Computed values

crystal	space group	case	method	remark	result	experiment
SiAsS	P1̄	-	r²SCAN+D3(BJ)	-	volume 23 Å³ per atom	-
Y₃AgAu₂Cu₃In₃	Imm2	-	DFT-HSE06	-	density of states within about 0.4 eV of the Fermi level 0.294 states/eV per atom; energy of mixing from YAgCuIn and YAuCuIn in the F-43m structure -0.154 meV/atom	-
magnesium cadmium hafnium oxide Mg₃Cd₃HfO₈	C2/m	-	DFT-PBEsol	-	shear modulus (Hill average) 53.58 GPa; Young's modulus (Hill average) 140.9 GPa; highest zone-centre vibration of the computed cell 613.5 cm⁻¹; energy of mixing from Mg6HfO8 and Cd6HfO8 in the Fm-3m structure 59.12 meV/atom; Poisson's ratio (Hill average) 0.315; longitudinal speed of sound in a polycrystal 5.538 km/s	-
GaAlS3	Cmc21	-	r²SCAN+D3(BJ)	-	hole mass (harmonic mean over directions) 1.061 m_e	-
lonsdaleite Si	-	ε_biax = -3% in the (101̄0) plane	DFT-PBEsol	-	lowest optical phonon at the zone centre (negative if imaginary) 72.18 cm⁻¹; mean lattice thermal conductivity at 300 K 94.63 W/(m K); lattice thermal conductivity across the c axis at 300 K 99.66 W/(m K); lattice thermal conductivity along the c axis at 300 K 84.57 W/(m K); mean lattice thermal conductivity at 300 K with a single isotope of each element 99.43 W/(m K)	unstrained Si (Fd-3m): thermal conductivity 150 W/(m K) (bulk); unstrained Si (diamond cubic, Fd-3m): thermal conductivity 150 W/(m K) (300 K)
Al₃N₂As	P3m1	-	DFT-PBEsol	-	volume 13 Å³ per atom	-
WSTe	R3m	ε_biax = +2% in the (0001) plane	r²SCAN+D3(BJ)	-	lattice constant a 3.412 Å; lattice constant c 39.65 Å; density 8.562 g/cm³; mean distance to the nearest neighbour 2.535 Å; shortest distance from Te to its first shell of neighbours 2.713 Å; longest distance from Te to its first shell of neighbours 2.714 Å	-
magnesium mercury telluride MgHgTe₂	P3m1	P = 3 GPa	WC	-	volume 32 Å³ per atom	-
barium nickel zinc fluoride BaNiZnF₆	P312	-	TPSS	-	net magnetic moment 0.2 μB per atom	-
copper sulfide CuS₂	Pnnm	-	MS0	-	volume 16 Å³ per atom	CuS2 (P21): volume 15.50 Å³/atom (293 K, diffraction)
AlB₃N₄	P4̄m2	P = 6 GPa	LDA (VWN)	-	theoretical band gap 3.2 eV	-
strontium lanthanum niobium oxide Sr₂LaNbO₆	R3̄	-	DFT-r2SCAN	without LO-TO splitting	highest zone-center phonon frequency 757 cm⁻¹	-
Sr₂Fe₂OS₂Cl₂	I4/mmm	-	MACE-MPA-0 (machine-learned potential)	-	bulk modulus 54 GPa	-
Mg2GeO4	Fd-3m	-	rSCAN	-	formation energy -2.6 eV per atom	-
Cd2Sn2As2BiSb	C2	-1.2% uniaxial strain along [100]	DFT-r2SCAN	-	energy relative to the unstrained cell 0.635 meV/atom; uniaxial stress, positive in tension -0.517 GPa	-
AuAg₄ intermetallic	I4/m	P = 2.5 GPa	DFT-r2SCAN	-	lowest optical phonon at the zone centre (negative if imaginary) 89.88 cm⁻¹	-